| Crystal | Symmetry | Theory | Formation energy [eV per atom] | lab value |
|---|---|---|---|---|
| KPb4S5 | I4/m | r²SCAN+rVV10 | -0.73 | - |
| Ca2La2MgTi3O12 | P1 | DFT (r2SCAN) | -3.49 | - |
| ZnCN2 | I-42d | DFT (r2SCAN) | -0.15 | - |
| Sc2TeO6 | P42/mnm | DFT (r2SCAN) | -2.69 | - |
| SrZn2O3 | P212121 | DFT (r2SCAN) | -1.95 | - |
| Pd2AgSi4 | R-3m | DFT (r2SCAN) | -0.07 | - |
| beta-Nb2N | - | r²SCAN+rVV10 | -1.10 | formation enthalpy = -255.6 kJ/mol (298.15 K, combustion bomb calorimetry) |
| TiSn2O4 | P42/mbc | r²SCAN+rVV10 | -2.26 | - |
| Pd2ZrIn | Fm-3m | DFT (r2SCAN) | -0.75 | - |
| CaSe2 | P4/nmm | DFT (r2SCAN) | -1.30 | - |
| CaBi2O4 | C2/m | HSE06+D3 | -1.74 | - |
| BiScS3 | Pnma | r²SCAN+rVV10 | -1.33 | - |
| SbCl5 | P63/mmc | r²SCAN+D4 | -0.86 | - |
| CaCd2Se2S | Cmc21 | r²SCAN+rVV10 | -1.17 | - |
| Sr5CaO6 | C2/m | DFT (r2SCAN) | -3.00 | - |
| Na2HgSiTe4 | I-4 | DFT (r2SCAN) | -0.53 | - |
| Mg4Ag5In | P4/mmm | DFT (r2SCAN) | -0.18 | - |
| Ca3Ni6RuB2 | Cm | DFT (r2SCAN) | -0.27 | - |
| Gd4Al4O11 | Pm | r²SCAN+rVV10 | -3.48 | - |
| Cr5S8 | C2/m | DFT (r2SCAN) | -0.97 | - |
| Na3CoO3 | P-1 | DFT (r2SCAN) | -1.50 | - |
| Y5GaTe4 | I4/m | r²SCAN+rVV10 | -1.46 | - |
| Mn3FeGe2 | Amm2 | r²SCAN+rVV10 | -0.11 | - |
| AlRuO4 | P21/c | DFT (r2SCAN) | -1.98 | - |
| La3TiO | Pm-3m | r²SCAN+rVV10 | -1.12 | - |
| 1T-MoS2 | - | vdW-DF3-opt2 | -0.70 | MoS2 (P63/mmc): formation enthalpy = -275.4 kJ/mol (298 K) |
| HfTa5Mo6 | Immm | r²SCAN+rVV10 | -0.15 | - |
| Cd3ZnSe4 | I-42m | DFT (r2SCAN) | -0.78 | - |
| NaMn3(CO3)4 | P-1 | r²SCAN+U | -1.83 | - |
| Zr3Be2B4 | C2/m | DFT (r2SCAN) | -0.79 | - |
| Sr3Pt2 | R-3 | r²SCAN+rVV10 | -0.77 | - |
| RbTl3(TeO3)2 | P321 | hybrid DFT (HSE06) | -0.96 | - |